At the WC level, trigonal Te in P3121 shows a calculated band gap of 0.15 eV. Experiment gives it a band gap of 0.32 eV (trigonal, quoted from earlier literature).

At the PET-OMat-S (machine-learned potential) level, BaCoS<sub>2</sub> in P4/nmm shows a volume of 21.8 Å³ per atom. In experiments on BaCoS2 (P4/nmm), the volume is 23.32 Å³/atom (diffraction).

At the DFT-PBEsol level, Cr<sub>3</sub>Ge<sub>2</sub> in P-6m2 shows a formation energy of 0.03 eV per atom.

At the PW91 level, YAlSe<sub>3</sub> in P6<sub>3</sub>/mmc (remark: doubtful: it includes the strain energy of another functional's geometry) shows an energy relative to the Imma structure of -61.16 meV/atom.